Crystal & Symmetry & Case & Functional & Remark & Result & experimental value \\
\hline
RhRu₅ & Pmm2, #25 & +2% (001) biaxial strain, out-of-plane dimension fixed & DFT-PBE & - & density of states within about 0.4 eV of the Fermi energy 0.996 states/eV per atom; E(ε) − E(0) 24.36 meV atom⁻¹; mean biaxial stress (tension positive) 13.29 GPa & - \\
cadmium diiodide & - & 2D sheet, +3% in-plane biaxial strain & SevenNet-0 (machine-learned potential) & without LO-TO splitting & highest Γ-point phonon frequency 109 cm-1 & - \\
vanadium(IV) sulfide & - & 2D sheet, +3% in-plane biaxial strain & PBEsol+U & - & highest spin magnetic moment among all atomic sites 1.225 Bohr magnetons; E(ε) − E(0) 17.26 meV atom⁻¹; average in-plane stress σ2D (+ tensile, − compressive) 2.669 N/m & - \\
Ga₃InP₄ & R3m, #160 & -1.2% strain applied along the [11̄00] axis & DFT (LDA) & - & average electron effective mass 0.11 m₀ & - \\
Sn₃Si₅C₄Ge₄ & Pm, #6 & - & TPSS & - & density of states within about 0.4 eV of the Fermi energy 0.286 states/eV per atom & - \\
Pt6InBi & P4/mmm & - & DFT-PBE & - & density 17.92 g/cc; mean nearest-neighbour distance 2.866 Å; cell parameter a 4.103 Å; cell length c 8.224 Å; mean bond length between the Bi site and its 12 nearest neighbours 2.938 Å & - \\
Sn₃S₄Se₂ & - & 2D sheet, at the lattice parameters of Mo₃S₄Se₂ & DFT-PBEsol & doubtful & density of states within about 0.2 eV of the Fermi energy 0.385 states/eV per atom & - \\
Au₂Lu & I4/mmm, #139 & - & DFT-r2SCAN & - & atomic volume 19.9 Å³/atom & - \\
CsRbBi2F8 & P2/m & -1% biaxial strain in the (010) plane & CHGNet 0.3.0 (machine-learned potential) & - & atomic volume 19.3 Å³/atom & - \\
diamond-cubic Ge & Fd-3m & - & PET-MAD-S 1.6 (machine-learned potential) & - & K0 60 GPa & bulk modulus 75 GPa (4-coordinated) \\
Zr3Nb3C4 & P3m1 & at 5 GPa & DFT-r2SCAN & - & density of states within about 0.2 eV of the Fermi energy 0.434 states/eV per atom & - \\
WTaS₂Se₂ & P3m1, #156 & -4.5% (0001) biaxial strain, out-of-plane dimension fixed & PBE+D3(BJ) & - & calculated electronic band gap 0.00 eV & - \\
α-LiAlO2 & R-3m & - & DFT-PBE & - & hole eff. mass (directional harmonic avg.) 1.760 m₀ & - \\
HfSSe & P3m1, #156 & - & LAK & - & calculated electronic band gap 1.10 eV & - \\
CsCl-type RhZr & - & - & DFT-PBE & - & K0 165 GPa & - \\
Co2NiAl & I4/mmm & +1.5% shear strain between [100] and [001] & DFT-PBEsol & - & mean nearest-neighbour distance 2.475 Å; d_min(Ni–first shell) 2.474 Å; longest Ni–X distance (X = first-shell neighbor) 2.513 Å & - \\
NaKSi₇ & P3m1, #156 & - & DFT-PBE & - & formation energy per atom 0.23 eV/atom & - \\
LuLaRu6Ge4 & P6/mmm & at 3 GPa & DFT-r2SCAN & - & density of states within about 0.4 eV of the Fermi energy 0.829 states/eV per atom & - \\
tungstia & Cmcm, #63 & +3.6% strain applied along the [001] axis & DFT-PBE & - & calculated smallest valence-to-conduction band gap at the same k-point 1.056 eV & unstrained WO3 (P21/c): smallest direct gap 3.5 eV (direct optical gap, photoelectrochemical) \\
SrAl2HfO6 & R32 & - & RPBE & - & formation energy per atom -2.79 eV/atom & - \\
SnSi2 & I4/mmm & - & GFN1-xTB (tight binding) & - & energy difference ΔE with respect to the P3m1 phase 24.80 meV atom⁻¹ & - \\
BaAu4Bi2 & R-3m & +2% biaxial strain in the (0001) plane & LDA (VWN) & - & density of states within about 0.2 eV of the Fermi energy 0.363 states/eV per atom & - \\
NbTaN₂ & P6̄m2, #187 & 25% unlike-species pairs, P6̄m2 ordering & PET-MAD-S 1.6 (machine-learned potential) & - & K0 259 GPa & - \\
Cd₂Hg₂SeSTe₂ & Pmm2, #25 & - & PET-OMAD-S (machine-learned potential) & - & lowest q = 0 optical phonon frequency ν_opt (minus sign if imaginary) 15.06 cm-1 & - \\
HfTaPtZn & P4mm & - & PET-MAD-S 1.6 (machine-learned potential) & - & elastic modulus C11 134.1 GPa; elastic modulus C12 210.0 GPa; elastic modulus C13 140.4 GPa; elastic modulus C33 208.8 GPa; elastic modulus C44 35.73 GPa & - \\
InGaAlP3 & P3m1 & on the lattice of InGaAlAs3 & DFT-r2SCAN & - & K0 49 GPa & - \\
plumbous chloride & - & 2D sheet, uniaxial ε = +0.5% along the shortest lattice translation & RPBE & - & E(ε) − E(0) -0.041 meV atom⁻¹; uniaxial stress (tension positive) 0.086 N/m & - \\
CdI2-type magnesium diiodide & P3̄m1, #164 & - & CHGNet 0.3.0+D3(BJ) (machine-learned potential) & - & atomic volume 33.2 Å³/atom & volume 34.18 Å³/atom (150 K, diffraction) \\
AlInO₃ & R3c, #161 & at the lattice parameters of InGaO₃ & DFT-r2SCAN & - & lowest q = 0 optical phonon frequency ν_opt (minus sign if imaginary) 140.9 cm-1 & - \\
Zn₃CdS₂Se₂ & P3m1, #156 & -2.4% equibiaxial strain in (0001) & WC & - & atomic volume 21.3 Å³/atom & - \\
V₂TiHfS₈ & Cmm2, #35 & - & AM05 & doubtful & atomic volume 18.7 Å³/atom & - \\
Hf₇ZrSi₈ & Pmmm, #47 & at 8 GPa & DFT-PBEsol & - & density of states within about 0.4 eV of the Fermi energy 0.443 states/eV per atom & - \\